| Compound | Space group | Case | expt. | Method | Remark | Result |
|---|---|---|---|---|---|---|
| ordered In0.75Al0.25P | I-42m, no. 121 | temperature: 300 | - | Boltzmann equation in r2SCAN | - | isotropic average of the lattice thermal conductivity at 300 K at the r2SCAN level 35.0 W/(m·K); 300 K lattice thermal conductivity (LTC) in the lowest-κ direction from r2SCAN Boltzmann transport calculations 33.72 W/(m·K); ratio of largest to smallest principal lattice thermal conductivity at 300 K from the phonon Boltzmann equation at the r²SCAN level 1.06; average phonon linewidth-to-frequency ratio at 300 K from the Boltzmann transport equation with r2SCAN 0.57 %; fraction of the phonon thermal conductivity carried by interband tunneling at 300 K (r2SCAN BTE) 0.15 % |
| Ca4HfZrO8 | Pbam, no. 55 | temperature: 300 | - | Boltzmann equation in r2SCAN | - | isotropic average of the lattice thermal conductivity at 300 K at the r2SCAN level 7.03 W/(m·K); 300 K lattice thermal conductivity (LTC) in the lowest-κ direction from r2SCAN Boltzmann transport calculations 5.44 W/(m·K); ratio of largest to smallest principal lattice thermal conductivity at 300 K from the phonon Boltzmann equation at the r²SCAN level 1.87; average phonon linewidth-to-frequency ratio at 300 K from the Boltzmann transport equation with r2SCAN 2.02 %; fraction of the phonon thermal conductivity carried by interband tunneling at 300 K (r2SCAN BTE) 8.62 % |
| Hf2TiO6 | Pbcn, no. 60 | temperature: 300 | - | Boltzmann equation in r2SCAN | - | isotropic average of the lattice thermal conductivity at 300 K at the r2SCAN level 3.84 W/(m·K); 300 K lattice thermal conductivity (LTC) in the lowest-κ direction from r2SCAN Boltzmann transport calculations 2.61 W/(m·K); ratio of largest to smallest principal lattice thermal conductivity at 300 K from the phonon Boltzmann equation at the r²SCAN level 1.71; average phonon linewidth-to-frequency ratio at 300 K from the Boltzmann transport equation with r2SCAN 2.20 %; fraction of the phonon thermal conductivity carried by interband tunneling at 300 K (r2SCAN BTE) 16.00 % |
| ZrMoN2 | P6_3/mmc, no. 194 | temperature: 300 | - | Boltzmann equation in r2SCAN | without scattering by electrons; metallic, and in good metals electrons carry most of the heat; the lattice part leaves out scattering by electrons, so may be too high | isotropic average of the lattice thermal conductivity at 300 K at the r2SCAN level 23.88 W/(m·K); 300 K lattice thermal conductivity (LTC) in the lowest-κ direction from r2SCAN Boltzmann transport calculations 11.39 W/(m·K); ratio of largest to smallest principal lattice thermal conductivity at 300 K from the phonon Boltzmann equation at the r²SCAN level 2.64 |
| GeVO4 | I4_1md, no. 109 | temperature: 300 | - | Boltzmann equation in r2SCAN | without scattering by spins | isotropic average of the lattice thermal conductivity at 300 K at the r2SCAN level 16.15 W/(m·K); 300 K lattice thermal conductivity (LTC) in the lowest-κ direction from r2SCAN Boltzmann transport calculations 15.04 W/(m·K); ratio of largest to smallest principal lattice thermal conductivity at 300 K from the phonon Boltzmann equation at the r²SCAN level 1.22 |
| LiPmTe2 | P3m1 | temperature: 300 | - | Boltzmann equation in r2SCAN | - | isotropic average of the lattice thermal conductivity at 300 K at the r2SCAN level 4.15 W/(m·K); 300 K lattice thermal conductivity (LTC) in the lowest-κ direction from r2SCAN Boltzmann transport calculations 2.56 W/(m·K); ratio of largest to smallest principal lattice thermal conductivity at 300 K from the phonon Boltzmann equation at the r²SCAN level 1.92; average phonon linewidth-to-frequency ratio at 300 K from the Boltzmann transport equation with r2SCAN 2.21 %; fraction of the phonon thermal conductivity carried by interband tunneling at 300 K (r2SCAN BTE) 0.90 % |
| defect chalcopyrite CdGa2S4 | I-4, no. 82 | temperature: 300 | - | Boltzmann equation in r2SCAN | - | isotropic average of the lattice thermal conductivity at 300 K at the r2SCAN level 7.58 W/(m·K); 300 K lattice thermal conductivity (LTC) in the lowest-κ direction from r2SCAN Boltzmann transport calculations 7.47 W/(m·K); ratio of largest to smallest principal lattice thermal conductivity at 300 K from the phonon Boltzmann equation at the r²SCAN level 1.04; average phonon linewidth-to-frequency ratio at 300 K from the Boltzmann transport equation with r2SCAN 1.00 %; fraction of the phonon thermal conductivity carried by interband tunneling at 300 K (r2SCAN BTE) 1.00 % |
| CaLaMgTaO6 | P2_1, no. 4 | temperature: 300 | - | Boltzmann equation in r2SCAN | - | isotropic average of the lattice thermal conductivity at 300 K at the r2SCAN level 3.67 W/(m·K); 300 K lattice thermal conductivity (LTC) in the lowest-κ direction from r2SCAN Boltzmann transport calculations 3.42 W/(m·K); ratio of largest to smallest principal lattice thermal conductivity at 300 K from the phonon Boltzmann equation at the r²SCAN level 1.18; average phonon linewidth-to-frequency ratio at 300 K from the Boltzmann transport equation with r2SCAN 2.44 %; fraction of the phonon thermal conductivity carried by interband tunneling at 300 K (r2SCAN BTE) 12.32 % |
| Cd3BeTe4 | P-43m, no. 215 | temperature: 300 | - | Boltzmann equation in r2SCAN | - | isotropic average of the lattice thermal conductivity at 300 K at the r2SCAN level 4.69 W/(m·K); 300 K lattice thermal conductivity (LTC) in the lowest-κ direction from r2SCAN Boltzmann transport calculations 4.69 W/(m·K); ratio of largest to smallest principal lattice thermal conductivity at 300 K from the phonon Boltzmann equation at the r²SCAN level 1.00; average phonon linewidth-to-frequency ratio at 300 K from the Boltzmann transport equation with r2SCAN 1.18 %; fraction of the phonon thermal conductivity carried by interband tunneling at 300 K (r2SCAN BTE) 1.99 % |
| Mg3Se2S | P-3m1, no. 164 | temperature: 300 | - | Boltzmann equation in r2SCAN | - | isotropic average of the lattice thermal conductivity at 300 K at the r2SCAN level 4.88 W/(m·K); 300 K lattice thermal conductivity (LTC) in the lowest-κ direction from r2SCAN Boltzmann transport calculations 4.66 W/(m·K); ratio of largest to smallest principal lattice thermal conductivity at 300 K from the phonon Boltzmann equation at the r²SCAN level 1.07; average phonon linewidth-to-frequency ratio at 300 K from the Boltzmann transport equation with r2SCAN 2.56 %; fraction of the phonon thermal conductivity carried by interband tunneling at 300 K (r2SCAN BTE) 5.06 % |
| Nd3GaTe2 | C2/m, no. 12 | temperature: 300 | - | Boltzmann equation in r2SCAN | without scattering by electrons; metallic, and in good metals electrons carry most of the heat; the lattice part leaves out scattering by electrons, so may be too high | isotropic average of the lattice thermal conductivity at 300 K at the r2SCAN level 10.0 W/(m·K); 300 K lattice thermal conductivity (LTC) in the lowest-κ direction from r2SCAN Boltzmann transport calculations 9.26 W/(m·K); ratio of largest to smallest principal lattice thermal conductivity at 300 K from the phonon Boltzmann equation at the r²SCAN level 1.18 |
| chalcopyrite MgSiP2 | I-42d, no. 122 | temperature: 300 | - | Boltzmann equation in r2SCAN | - | isotropic average of the lattice thermal conductivity at 300 K at the r2SCAN level 26.43 W/(m·K); 300 K lattice thermal conductivity (LTC) in the lowest-κ direction from r2SCAN Boltzmann transport calculations 26.06 W/(m·K); ratio of largest to smallest principal lattice thermal conductivity at 300 K from the phonon Boltzmann equation at the r²SCAN level 1.02; average phonon linewidth-to-frequency ratio at 300 K from the Boltzmann transport equation with r2SCAN 0.58 %; fraction of the phonon thermal conductivity carried by interband tunneling at 300 K (r2SCAN BTE) 0.85 % |
| CuAlTe2 | I-42d | temperature: 300 | thermal conductivity = 5.6 W/(m K) (300 K, less the electrons' part) | Boltzmann equation in r2SCAN | - | isotropic average of the lattice thermal conductivity at 300 K at the r2SCAN level 9.8 W/(m·K); 300 K lattice thermal conductivity (LTC) in the lowest-κ direction from r2SCAN Boltzmann transport calculations 9.68 W/(m·K); ratio of largest to smallest principal lattice thermal conductivity at 300 K from the phonon Boltzmann equation at the r²SCAN level 1.02; average phonon linewidth-to-frequency ratio at 300 K from the Boltzmann transport equation with r2SCAN 1.07 %; fraction of the phonon thermal conductivity carried by interband tunneling at 300 K (r2SCAN BTE) 1.14 % |
| LuMoO4 | P2/c, no. 13 | temperature: 300 | - | Boltzmann equation in r2SCAN | without scattering by spins | isotropic average of the lattice thermal conductivity at 300 K at the r2SCAN level 6.13 W/(m·K); 300 K lattice thermal conductivity (LTC) in the lowest-κ direction from r2SCAN Boltzmann transport calculations 4.92 W/(m·K); ratio of largest to smallest principal lattice thermal conductivity at 300 K from the phonon Boltzmann equation at the r²SCAN level 1.44 |
| GdTa7O19 | P-6c2, no. 188 | - | - | Boltzmann equation in r2SCAN | without scattering by spins | isotropic average of the lattice thermal conductivity at 300 K at the r2SCAN level 2.49 W/(m·K) |
| CdAlSbTe | Pca2_1, no. 29 | temperature: 300 | - | Boltzmann equation in r2SCAN | - | isotropic average of the lattice thermal conductivity at 300 K at the r2SCAN level 4.3 W/(m·K); 300 K lattice thermal conductivity (LTC) in the lowest-κ direction from r2SCAN Boltzmann transport calculations 3.82 W/(m·K); ratio of largest to smallest principal lattice thermal conductivity at 300 K from the phonon Boltzmann equation at the r²SCAN level 1.33; average phonon linewidth-to-frequency ratio at 300 K from the Boltzmann transport equation with r2SCAN 1.10 %; fraction of the phonon thermal conductivity carried by interband tunneling at 300 K (r2SCAN BTE) 2.00 % |
| La3ScO6 | Ia-3, no. 206 | temperature: 300 | - | Boltzmann equation in r2SCAN | - | isotropic average of the lattice thermal conductivity at 300 K at the r2SCAN level 2.64 W/(m·K); 300 K lattice thermal conductivity (LTC) in the lowest-κ direction from r2SCAN Boltzmann transport calculations 2.64 W/(m·K); ratio of largest to smallest principal lattice thermal conductivity at 300 K from the phonon Boltzmann equation at the r²SCAN level 1.00; average phonon linewidth-to-frequency ratio at 300 K from the Boltzmann transport equation with r2SCAN 4.86 %; fraction of the phonon thermal conductivity carried by interband tunneling at 300 K (r2SCAN BTE) 21.55 % |
| chalcopyrite ZnSnAs2 | I-42d, no. 122 | temperature: 300 | thermal conductivity = 5.6 W/(m K) (polycrystal, 300 K, flash thermal diffusivity) | Boltzmann equation in r2SCAN | - | isotropic average of the lattice thermal conductivity at 300 K at the r2SCAN level 17.42 W/(m·K); 300 K lattice thermal conductivity (LTC) in the lowest-κ direction from r2SCAN Boltzmann transport calculations 17.07 W/(m·K); ratio of largest to smallest principal lattice thermal conductivity at 300 K from the phonon Boltzmann equation at the r²SCAN level 1.06; average phonon linewidth-to-frequency ratio at 300 K from the Boltzmann transport equation with r2SCAN 1.10 %; fraction of the phonon thermal conductivity carried by interband tunneling at 300 K (r2SCAN BTE) 1.47 % |
| MgTe | F-43m, no. 216 | temperature: 300 | - | Boltzmann equation in r2SCAN | - | isotropic average of the lattice thermal conductivity at 300 K at the r2SCAN level 18.08 W/(m·K); 300 K lattice thermal conductivity (LTC) in the lowest-κ direction from r2SCAN Boltzmann transport calculations 18.08 W/(m·K); ratio of largest to smallest principal lattice thermal conductivity at 300 K from the phonon Boltzmann equation at the r²SCAN level 1.00; mean fractional phonon linewidth ⟨Γ/ω⟩ at T = 300 K from r²SCAN 0.8 %; fraction of the phonon thermal conductivity carried by interband tunneling at 300 K (r2SCAN BTE) 1.00 % |
| MgHgZn2Se4 | I-4, no. 82 | temperature: 300 | - | Boltzmann equation in r2SCAN | - | isotropic average of the lattice thermal conductivity at 300 K at the r2SCAN level 2.3 W/(m·K); 300 K lattice thermal conductivity (LTC) in the lowest-κ direction from r2SCAN Boltzmann transport calculations 2.16 W/(m·K); ratio of largest to smallest principal lattice thermal conductivity at 300 K from the phonon Boltzmann equation at the r²SCAN level 1.12; average phonon linewidth-to-frequency ratio at 300 K from the Boltzmann transport equation with r2SCAN 2.10 %; fraction of the phonon thermal conductivity carried by interband tunneling at 300 K (r2SCAN BTE) 4.00 % |
| MgAl2O4 spinel | - | temperature: 300 | thermal conductivity = 0.15 W/(cm K) (spinel, single crystal, 298 K) | Boltzmann equation in r2SCAN | - | isotropic average of the lattice thermal conductivity at 300 K at the r2SCAN level 35.79 W/(m·K); 300 K lattice thermal conductivity (LTC) in the lowest-κ direction from r2SCAN Boltzmann transport calculations 35.79 W/(m·K); ratio of largest to smallest principal lattice thermal conductivity at 300 K from the phonon Boltzmann equation at the r²SCAN level 1.00; average phonon linewidth-to-frequency ratio at 300 K from the Boltzmann transport equation with r2SCAN 0.77 %; fraction of the phonon thermal conductivity carried by interband tunneling at 300 K (r2SCAN BTE) 3.38 % |
| Er2Pt2O7 | Fd-3m, no. 227 | temperature: 300 | - | Boltzmann equation in r2SCAN | - | isotropic average of the lattice thermal conductivity at 300 K at the r2SCAN level 17.08 W/(m·K); 300 K lattice thermal conductivity (LTC) in the lowest-κ direction from r2SCAN Boltzmann transport calculations 17.08 W/(m·K); ratio of largest to smallest principal lattice thermal conductivity at 300 K from the phonon Boltzmann equation at the r²SCAN level 1.00; mean fractional phonon linewidth ⟨Γ/ω⟩ at T = 300 K from r²SCAN 1.4 %; fraction of the phonon thermal conductivity carried by interband tunneling at 300 K (r2SCAN BTE) 2.28 % |
| monoclinic LaVO4 | - | temperature: 300 | - | Boltzmann equation in r2SCAN | - | isotropic average of the lattice thermal conductivity at 300 K at the r2SCAN level 2.21 W/(m·K); 300 K lattice thermal conductivity (LTC) in the lowest-κ direction from r2SCAN Boltzmann transport calculations 1.94 W/(m·K); ratio of largest to smallest principal lattice thermal conductivity at 300 K from the phonon Boltzmann equation at the r²SCAN level 1.32; average phonon linewidth-to-frequency ratio at 300 K from the Boltzmann transport equation with r2SCAN 3.07 %; fraction of the phonon thermal conductivity carried by interband tunneling at 300 K (r2SCAN BTE) 19.43 % |
| AgMgInTe3 | Cm | temperature: 300 | - | Boltzmann equation in r2SCAN | - | isotropic average of the lattice thermal conductivity at 300 K at the r2SCAN level 2 W/(m·K); 300 K lattice thermal conductivity (LTC) in the lowest-κ direction from r2SCAN Boltzmann transport calculations 1.84 W/(m·K); ratio of largest to smallest principal lattice thermal conductivity at 300 K from the phonon Boltzmann equation at the r²SCAN level 1.24; average phonon linewidth-to-frequency ratio at 300 K from the Boltzmann transport equation with r2SCAN 2.91 %; fraction of the phonon thermal conductivity carried by interband tunneling at 300 K (r2SCAN BTE) 2.53 % |
| MgMnTe2 | I-42d, no. 122 | temperature: 300 | - | Boltzmann equation in r2SCAN | without scattering by spins | isotropic average of the lattice thermal conductivity at 300 K at the r2SCAN level 12.3 W/(m·K); 300 K lattice thermal conductivity (LTC) in the lowest-κ direction from r2SCAN Boltzmann transport calculations 12.05 W/(m·K); ratio of largest to smallest principal lattice thermal conductivity at 300 K from the phonon Boltzmann equation at the r²SCAN level 1.03 |
| PbZrO4 | P2/c | temperature: 300 | - | Boltzmann equation in r2SCAN | - | isotropic average of the lattice thermal conductivity at 300 K at the r2SCAN level 8.86 W/(m·K); 300 K lattice thermal conductivity (LTC) in the lowest-κ direction from r2SCAN Boltzmann transport calculations 6.82 W/(m·K); ratio of largest to smallest principal lattice thermal conductivity at 300 K from the phonon Boltzmann equation at the r²SCAN level 1.52; average phonon linewidth-to-frequency ratio at 300 K from the Boltzmann transport equation with r2SCAN 1.75 %; fraction of the phonon thermal conductivity carried by interband tunneling at 300 K (r2SCAN BTE) 4.16 % |
| CuGeAsTe | Pmn21 | temperature: 300 | - | Boltzmann equation in r2SCAN | without scattering by electrons; metallic, and in good metals electrons carry most of the heat; the lattice part leaves out scattering by electrons, so may be too high | isotropic average of the lattice thermal conductivity at 300 K at the r2SCAN level 10.1 W/(m·K); 300 K lattice thermal conductivity (LTC) in the lowest-κ direction from r2SCAN Boltzmann transport calculations 9.11 W/(m·K); ratio of largest to smallest principal lattice thermal conductivity at 300 K from the phonon Boltzmann equation at the r²SCAN level 1.19 |
| defect chalcopyrite ZnGa2Te4 | I-4, no. 82 | temperature: 300 | - | Boltzmann equation in r2SCAN | - | isotropic average of the lattice thermal conductivity at 300 K at the r2SCAN level 5.63 W/(m·K); 300 K lattice thermal conductivity (LTC) in the lowest-κ direction from r2SCAN Boltzmann transport calculations 5.34 W/(m·K); ratio of largest to smallest principal lattice thermal conductivity at 300 K from the phonon Boltzmann equation at the r²SCAN level 1.17; average phonon linewidth-to-frequency ratio at 300 K from the Boltzmann transport equation with r2SCAN 0.80 %; fraction of the phonon thermal conductivity carried by interband tunneling at 300 K (r2SCAN BTE) 1.00 % |
| WMo2O6 | P2_1/c, no. 14 | temperature: 300 | - | Boltzmann equation in r2SCAN | without scattering by electrons; metallic, and in good metals electrons carry most of the heat; the lattice part leaves out scattering by electrons, so may be too high | isotropic average of the lattice thermal conductivity at 300 K at the r2SCAN level 26.42 W/(m·K); 300 K lattice thermal conductivity (LTC) in the lowest-κ direction from r2SCAN Boltzmann transport calculations 20.73 W/(m·K); ratio of largest to smallest principal lattice thermal conductivity at 300 K from the phonon Boltzmann equation at the r²SCAN level 1.49 |
| Li3AuS2 | Ibam | temperature: 300 | - | Boltzmann equation in r2SCAN | - | isotropic average of the lattice thermal conductivity at 300 K at the r2SCAN level 3.2 W/(m·K); 300 K lattice thermal conductivity (LTC) in the lowest-κ direction from r2SCAN Boltzmann transport calculations 2.78 W/(m·K); ratio of largest to smallest principal lattice thermal conductivity at 300 K from the phonon Boltzmann equation at the r²SCAN level 1.35; average phonon linewidth-to-frequency ratio at 300 K from the Boltzmann transport equation with r2SCAN 3.69 %; fraction of the phonon thermal conductivity carried by interband tunneling at 300 K (r2SCAN BTE) 8.04 % |
| chalcopyrite CuAlS2 | - | temperature: 300 | - | Boltzmann equation in r2SCAN | - | isotropic average of the lattice thermal conductivity at 300 K at the r2SCAN level 7.08 W/(m·K); 300 K lattice thermal conductivity (LTC) in the lowest-κ direction from r2SCAN Boltzmann transport calculations 6.94 W/(m·K); ratio of largest to smallest principal lattice thermal conductivity at 300 K from the phonon Boltzmann equation at the r²SCAN level 1.03; average phonon linewidth-to-frequency ratio at 300 K from the Boltzmann transport equation with r2SCAN 2.40 %; fraction of the phonon thermal conductivity carried by interband tunneling at 300 K (r2SCAN BTE) 1.81 % |
| Cu2InBS4 | I-42m, no. 121 | temperature: 300 | - | Boltzmann equation in r2SCAN | - | isotropic average of the lattice thermal conductivity at 300 K at the r2SCAN level 6.16 W/(m·K); 300 K lattice thermal conductivity (LTC) in the lowest-κ direction from r2SCAN Boltzmann transport calculations 4.86 W/(m·K); ratio of largest to smallest principal lattice thermal conductivity at 300 K from the phonon Boltzmann equation at the r²SCAN level 1.40; average phonon linewidth-to-frequency ratio at 300 K from the Boltzmann transport equation with r2SCAN 2.17 %; fraction of the phonon thermal conductivity carried by interband tunneling at 300 K (r2SCAN BTE) 2.25 % |